| Compound | Symmetry | System | Functional | Remark | Result | experimental value |
|---|---|---|---|---|---|---|
| Ba2TaNbO6 | No. 225 | - | PET-OMAD-S (machine-learned potential) | - | bulk modulus K 183 GPa | - |
| thortveitite-type Sc2Ge2O7 | - | +3% biaxial strain in the (100) plane, other dimensions held | MACE-MPA-0 (machine-learned potential) | - | E_strain 21.25 meV/atom; average in-plane normal stress (+ tensile, − compressive) 8.332 GPa | - |
| Cr4N | No. 65 | - | SCAN | - | calculated VBM–CBM gap 0.00 eV | - |
| CsNaCdSe2 | I-4m2 | on the lattice of CsNaCdS2 | r2SCANh | - | calculated VBM–CBM gap 2.49 eV | - |
| alpha-NaFeO2-type SrHfN2 | - | -1% biaxial strain in the (0001) plane | r²SCAN | - | E_strain 3.767 meV/atom; average in-plane normal stress (+ tensile, − compressive) -4.180 GPa | - |
| Ca3SeC3 | No. 187 | - | GGA-PBEsol | - | formation energy per atom -0.61 eV/atom | - |
| CdBe2S2Se | No. 44 | +0.8% uniaxial strain along [100] | GGA-PBEsol | without LO-TO splitting | highest phonon wavenumber at q = 0 (without LO–TO splitting) 560 1/cm | - |
| MgCd2S3 | No. 164 | - | AFQMC | - | cohesive energy of the solid 3.200 eV/atom | - |
| Pb2Sn3HgS6 | No. 8 | - | HSE | doubtful | directionally averaged hole effective mass (harmonic mean) 0.567 m0 | - |
| ZnAsS3 | No. 12 | - | TASK | - | electron band mass 0.59 m0 | - |
| 3R-TaS2 | - | -2% biaxial strain in the (0001) plane | r2SCAN+D3(BJ) | - | DOS within ~0.2 eV of EF 0.709 states/eV per atom; ⟨vF⟩ 2.836 10⁵ m/s; E_strain 14.21 meV/atom; average in-plane normal stress (+ tensile, − compressive) -6.076 GPa | - |
| ilmenite-type MnIrO3 | - | - | r²SCAN | not the ground state | formation energy per atom -1.26 eV/atom | - |
| CuAu2BiSe4 | No. 121 | - | r²SCAN | - | cell volume per atom 26.1 Å³/atom | - |
| Nb3Ru2Mo2 | No. 166 | - | SG4 | - | DOS within ~0.2 eV of EF 0.949 states/eV per atom | - |
| BaAg2SiS2Te2 | No. 5 | - | GGA-PBEsol | - | formation energy per atom -0.69 eV/atom | - |
| AlSc2Zr | No. 123 | - | WC | - | formation energy per atom -0.25 eV/atom | - |
| RbLiSnCl6 | P312 | +1.6% biaxial strain in the (0001) plane | r²SCAN | - | lowest q = 0 optical phonon frequency ν_opt (minus sign if imaginary) 45.15 1/cm | - |
| Mg3ZnS2Se2 | No. 5 | - | GGA-PBEsol | - | calculated VBM–CBM gap 2.49 eV | - |
| Cd2SiO4 | I4/mmm | - | HISS | without LO-TO splitting | highest phonon wavenumber at q = 0 (without LO–TO splitting) 808 1/cm | - |
| TiPdGeSi | No. 31 | - | HSE12 | - | calculated VBM–CBM gap 0.00 eV | - |
| La2Ag2SiGa | P3m1 | - | GGA-PBEsol | - | formation energy per atom -0.51 eV/atom | - |
| TiIrRuSn | No. 119 | - | AM05 | - | DOS within ~0.2 eV of EF 0.311 states/eV per atom; ⟨vF⟩ 5.928 10⁵ m/s | - |
| ScIrPtSn | No. 119 | - | r2SCAN+rVV10 | - | cell volume per atom 16.8 Å³/atom | - |
| B2 IrAl | No. 221 | -2.25% uniaxial strain along [001], other dimensions held | r²SCAN | without LO-TO splitting | highest phonon wavenumber at q = 0 (without LO–TO splitting) 311 1/cm | - |
| TlSiS3 | No. 162 | +1.5% biaxial strain in the (0001) plane, other dimensions held | HSE06+D3(BJ) | - | calculated VBM–CBM gap 0.88 eV | - |
| greenockite (CdS) | - | -0.75% uniaxial strain along [1-100] | DFT-LDA | - | calculated VBM–CBM gap 1.22 eV | unstrained CdS (greenockite, P63mc): band gap = 2.4 eV |
| spinel ZnGa2O4 | Fd-3m | at 3 GPa | GGA-PBEsol | without LO-TO splitting | highest phonon wavenumber at q = 0 (without LO–TO splitting) 701 1/cm | ZnGa2O4 (Fd-3m) at ambient pressure: highest zone-centre phonon = 706 cm⁻¹ (powder, Raman) |
| Fe2Zn2OSe3 | No. 21 | on the lattice of Fe2Zn2OTe3 | GGA-PBEsol | - | calculated VBM–CBM gap 0.00 eV | - |
| BaIrRhB2 | No. 119 | - | HSE | - | calculated VBM–CBM gap 0.00 eV | - |
| InNbCu4 | No. 216 | - | optB88-vdW | doubtful: a missing or small moment may come from starting with too little spin, or none | DOS within ~0.2 eV of EF 1.231 states/eV per atom; highest spin magnetic moment among all atomic sites 0.001 μ_B | - |
| fluorite-type LuH2 | No. 225 | +3% shear strain between [001] and [110] | rSCAN | - | DOS within ~0.2 eV of EF 0.181 states/eV per atom; ⟨vF⟩ 7.681 10⁵ m/s; E_strain 2.470 meV/atom; shear stress σs 2.555 GPa | - |
| In2Ga2Al3As7 | No. 160 | - | GGA-PBEsol | - | lowest q = 0 optical phonon frequency ν_opt (minus sign if imaginary) 30.53 1/cm; average κL at 300 K 15.34 W/mK; lattice thermal conductivity κ⊥ (normal to c) at 300 K 18.66 W/mK; κl,avg (300 K, no isotope scattering) 15.41 W/mK | - |